Calculated properties

LDA gives tetragonal In1 P1 S4 [I-4, #82] (+2% biaxial strain in the (001) plane, other dimensions held) an energy relative to the unstrained cell of 2.139 meV/atom and a mean in-plane stress, positive in tension of 0.961 GPa.

PBE gives ScNbNi2 [Pm] (+3% uniaxial strain along [001], other dimensions held) a mean distance to the nearest neighbour of 2.634 Å, a shortest distance from Ni to its first shell of neighbours of 2.621 Å and a longest distance from Ni to its first shell of neighbours of 3.060 Å.

PBE predicts that ScMg2TaO6 [Fm-3m] has a density of 4.824 g/cm³, a mean distance to the nearest neighbour of 2.144 Å, a lattice constant a of 7.990 Å and a mean distance from the Mg site to its 12 nearest neighbours of 2.825 Å.

PET-OMat-S (machine-learned potential) gives monoclinic As2 Ga3 Sb1 [Cm, #8] (+0.8% uniaxial strain along [001]) an energy relative to the unstrained cell of 0.411 meV/atom and a uniaxial stress, positive in tension of 0.661 GPa.

PBEsol+D3(BJ) predicts that zinc-blende silicon carbide has a volume of 10.2 Å³/atom. As measured, it has a volume of 10.35 Å³/atom (diffraction).

PET-OMat-S (machine-learned potential) predicts that rock-salt indium(III) nitride (remark: without LO-TO splitting) has a highest zone-center phonon of 257 cm-1. Measurements on InN (F-43m) find a highest zone-centre phonon of 457 cm⁻¹ (film, Raman scattering).

r²SCAN predicts that tetragonal Ag2 In1 O5 Ta1 [P4mm, #99] (remark: doubtful: the gap is so narrow that the bands may be crossed or inverted) has a calculated smallest direct gap of 0.389 eV.

PBE gives TiSi [Cmmm] (-2.4% uniaxial strain along [001]) a lowest optical phonon at the zone centre (negative if imaginary) of 134.1 cm⁻¹.

PET-OMat-S (machine-learned potential) gives B2 FeCo [Pm-3m] a bulk modulus of 179 GPa. As measured, it has a bulk modulus of 188 GPa (300 K).

r²SCAN predicts that orthorhombic As3 Mn4 Na4 P1 [Pmm2, #25] (spins ferromagnetic) has a density of states within about 0.4 eV of the Fermi level of 0.552 states/eV per atom, a spin polarisation near the Fermi level of -14.87 % and a largest spin moment on one atom of 2.516 μB.

PBE+D3(BJ) predicts that monoclinic Mo4 Se7 Te1 [Pm, #6] has a calculated smallest direct gap of 0.960 eV.

PET-OMat-S+D3(BJ) (machine-learned potential) gives Sc2O3 [P-3m1] a shear modulus (Hill average) of 38.64 GPa, a Young's modulus (Hill average) of 108.1 GPa, an elastic constant C11 of 290.3 GPa, an elastic constant C12 of 167.3 GPa, an elastic constant C13 of 129.3 GPa and an elastic constant C33 of 207.7 GPa. Measurements on Sc2O3 (Ia-3) find a Young's modulus of 228 GPa (polycrystal, 99.8% dense, ultrasonic pulse-echo). Measurements on Sc2O3 (cubic, Ia-3) find a shear modulus of 90 GPa (293 K).